- In2GaSbN4 (Cm): PBE density of states N(E) averaged over approximately EF ± 0.2 eV 0.104 states/eV per atom
- SnSSe (P3m1): PBE0 computed band-gap energy 1.86 eV; vs experimental value: SnSSe (alloy, P-3m1): band gap = 1.59 eV (nanostructure, diffuse reflectance)
- calcium nickel oxide (Ca2Ni9O13) (C2/m): PBE+U net magnetization 0.58 μ_B/atom
- ordered Sn0.5Ge0.5N (I-42d): PET-MAD-S 1.6 (machine-learned potential) formation energy from the elements 0.31 eV per atom
- RhCo intermetallic (P3m1), P3m1 ordering, 12% unlike pairs: MACE-MPA-0 (machine-learned potential) volume 12.8 A^3/atom
- CoPd3 (P63/mmc), at 4 GPa: EAM (force field) volume 13.8 A^3/atom
- ThCr2Si2-type BaRh2As2 (I4/mmm): AM05 density of states N(E) averaged over approximately EF ± 0.2 eV 0.634 states/eV per atom
- CdZnAl4O8 (F-43m), +3% uniaxial strain along [110]: LDA conduction-band effective mass 0.30 m₀
- gold indium fluoride (AuInF4) (Cmmm): PBE+D3 (remark: doubtful: it includes the strain energy of another functional's geometry) formation energy from the elements -1.65 eV per atom
- Nb4MoCN4 (R3m): PET-OMat-S (machine-learned potential) volume 11.0 A^3/atom
- niobium vanadium nitride (NbVN2) (P-62m): PBEsol bulk elastic modulus 343 GPa
- TaSiC2 (P3m1): PBEsol density of states N(E) averaged over approximately EF ± 0.4 eV 0.287 states/eV per atom
- HfTa intermetallic (P4/mmm): AM05 (remark: without LO-TO splitting) top zone-centre optical mode 99 cm-1
- silver lithium copper sulfide (AgLi2CuS2) (P-6m2): PBEsol a-axis lattice constant 4.058 Å, length of lattice vector c 6.569 Å, ρ_calc 4.422 g/cc, average nearest-neighbor distance ⟨dNN⟩ 2.511 Å, minimum first-shell distance around Ag 2.343 Å, distance from silver to the furthest atom in its first coordination sphere 2.343 Å
- BC2N (Pmm2), -1.5% isotropic strain within the (100) plane: PBEsol computed minimum direct band gap 1.806 eV
- KScCd2F8 (Cm), +0.75% uniaxial strain along [010]: PBE volume 19.5 A^3/atom